zirconium monosilicide (ZrSi) in Cmmm by DFT-PBE (remark: without LO-TO splitting) -> highest phonon wavenumber at q = 0 (without LO–TO splitting) 318 1/cm
SnSi3Ge4 in P-43m, -2% biaxial strain in the (001) plane by GFN1-xTB (tight binding) (remark: without LO-TO splitting) -> highest phonon wavenumber at q = 0 (without LO–TO splitting) 346 1/cm
rutile-type ruthenium(IV) oxide by MACE-MPA-0 (machine-learned potential) (remark: without LO-TO splitting) -> highest phonon wavenumber at q = 0 (without LO–TO splitting) 572 1/cm [expt.: highest zone-centre phonon 716 cm⁻¹ (rutile, single crystal, B2g, highest of Raman-active modes only, Raman scattering)]
HgV2S4 in Fd-3m by MACE-MPA-0 (machine-learned potential) (remark: without LO-TO splitting) -> highest phonon wavenumber at q = 0 (without LO–TO splitting) 335 1/cm
MgSnO3 in R-3, on the lattice of MgTiO3 by rigid-ion Morse (force field) (remark: without LO-TO splitting) -> highest phonon wavenumber at q = 0 (without LO–TO splitting) 823 1/cm
ZnHfSi₂O₇ in C2 by DFT-PBEsol (remark: without LO-TO splitting) -> highest phonon wavenumber at q = 0 (without LO–TO splitting) 1119 1/cm
K₂CaC₂O₆ in R-3m, +4.5% strain applied along the [1-100] axis by DFT-PBEsol (remark: without LO-TO splitting) -> highest phonon wavenumber at q = 0 (without LO–TO splitting) 1416 1/cm [expt.: unstrained K2CaC2O6 (R-3m): highest zone-centre phonon 1401 cm⁻¹ (Raman spectroscopy)]
zinc-blende Si₀.₅Ge₀.₅, ε_biax = +2.4% in the (110) plane by PET-MAD-S 1.6 (machine-learned potential) (remark: without LO-TO splitting) -> highest phonon wavenumber at q = 0 (without LO–TO splitting) 404 1/cm [expt.: Si0.5Ge0.5 (diamond-type random alloy, Fd-3m): highest zone-centre phonon 490 cm⁻¹ (film, 300 K, Raman scattering)]
ordered Ga₀.₅Sc₀.₅N in P3m1 by DFT-PBEsol (remark: without LO-TO splitting) -> highest phonon wavenumber at q = 0 (without LO–TO splitting) 618 1/cm
MgCd₂CoO₄ in P3m1 by MACE-MPA-0 (machine-learned potential) (remark: not the ground state; without LO-TO splitting) -> highest phonon wavenumber at q = 0 (without LO–TO splitting) 552 1/cm
RuNiAl₂ in P4/mmm, ε_biax = +0.8% in the (001) plane by MACE-MPA-0 (machine-learned potential) (remark: without LO-TO splitting) -> highest phonon wavenumber at q = 0 (without LO–TO splitting) 374 1/cm
Cd₃ZnS₂Se₂ in Cmm2 by DFT-r2SCAN (remark: without LO-TO splitting) -> highest phonon wavenumber at q = 0 (without LO–TO splitting) 277 1/cm
In2Ge4O11 in P-1 by MACE-MPA-0+D3(BJ) (machine-learned potential) (remark: without LO-TO splitting) -> highest phonon wavenumber at q = 0 (without LO–TO splitting) 918 1/cm
wurtzite BeTe in P63mc, -2.25% biaxial strain in the (0001) plane by DFT-PBEsol (remark: without LO-TO splitting) -> highest phonon wavenumber at q = 0 (without LO–TO splitting) 524 1/cm [expt.: BeTe (F-43m): highest zone-centre phonon 461 cm⁻¹ (film, Raman scattering)]
epsilon-indium monoselenide by PET-OMAD-S+D3(BJ) (machine-learned potential) (remark: without LO-TO splitting) -> highest phonon wavenumber at q = 0 (without LO–TO splitting) 229 1/cm [expt.: highest zone-centre phonon 226 cm⁻¹ (Raman scattering)]
GaAl₂AsSb₂ in Imm2 by DFT-PBE (remark: without LO-TO splitting) -> highest phonon wavenumber at q = 0 (without LO–TO splitting) 336 1/cm
Fe₁₃Si₃ in Pm-3m by SevenNet-0 (machine-learned potential) (remark: without LO-TO splitting) -> highest phonon wavenumber at q = 0 (without LO–TO splitting) 338 1/cm
CaZrO₂Se in Amm2 by CHGNet 0.3.0 (machine-learned potential) (remark: without LO-TO splitting) -> highest phonon wavenumber at q = 0 (without LO–TO splitting) 511 1/cm
strontium lanthanum gallate (SrLaGaO₄) in I4mm, -1% strain applied along the [110] axis by DFT-PBEsol (remark: without LO-TO splitting) -> highest phonon wavenumber at q = 0 (without LO–TO splitting) 666 1/cm [expt.: unstrained SrLaGaO4 (alloy, I4/mmm): highest zone-centre phonon 663.2 cm⁻¹ (300 K, infrared reflectance fit)]
Ge₂ZrSiO₆ in Pmm2 by MACE-MPA-0 (machine-learned potential) (remark: without LO-TO splitting) -> highest phonon wavenumber at q = 0 (without LO–TO splitting) 912 1/cm
InGaSb2 in P3m1 by DFT-PBEsol (remark: without LO-TO splitting) -> highest phonon wavenumber at q = 0 (without LO–TO splitting) 205 1/cm
ordered Hg₀.₅Zn₀.₅Te in P-4m2, -1.5% strain applied along the [001] axis by Stillinger-Weber (force field) (remark: without LO-TO splitting) -> highest phonon wavenumber at q = 0 (without LO–TO splitting) 261 1/cm
MgSc2Al in Fm-3m by DFT-r2SCAN (remark: without LO-TO splitting) -> highest phonon wavenumber at q = 0 (without LO–TO splitting) 288 1/cm
ScLuAl₂O₆ in I-42m by DFT-r2SCAN (remark: without LO-TO splitting) -> highest phonon wavenumber at q = 0 (without LO–TO splitting) 846 1/cm
Li2Be2CS in P4mm by DFT-PBE (remark: without LO-TO splitting) -> highest phonon wavenumber at q = 0 (without LO–TO splitting) 701 1/cm
InGa2Sb3 in P3m1 by PET-OMAD-S+D3(BJ) (machine-learned potential) (remark: without LO-TO splitting) -> highest phonon wavenumber at q = 0 (without LO–TO splitting) 217 1/cm
GaAl₂B₂N₅ in R3m by DFT-PBEsol (remark: without LO-TO splitting) -> highest phonon wavenumber at q = 0 (without LO–TO splitting) 1171 1/cm
Cu₂ZnHfO₄ in P-3m1 by MACE-MPA-0 (machine-learned potential) (remark: without LO-TO splitting) -> highest phonon wavenumber at q = 0 (without LO–TO splitting) 689 1/cm
scandium tantalate (ScTaO₄) in I-4m2 by MACE-MPA-0 (machine-learned potential) (remark: without LO-TO splitting) -> highest phonon wavenumber at q = 0 (without LO–TO splitting) 643 1/cm
ordered Hf₀.₁₂₅Ti₀.₈₇₅N in P2/m by GFN1-xTB (tight binding) (remark: without LO-TO splitting) -> highest phonon wavenumber at q = 0 (without LO–TO splitting) 456 1/cm
lithium indium oxide (LiInO₂) in P4/nmm, ε_biax = -0.75% in the (001) plane by PBE+D3(BJ) (remark: without LO-TO splitting) -> highest phonon wavenumber at q = 0 (without LO–TO splitting) 704 1/cm
TiTa in Cmmm, ε_biax = +2% in the (001) plane by SevenNet-0 (machine-learned potential) (remark: without LO-TO splitting) -> highest phonon wavenumber at q = 0 (without LO–TO splitting) 140 1/cm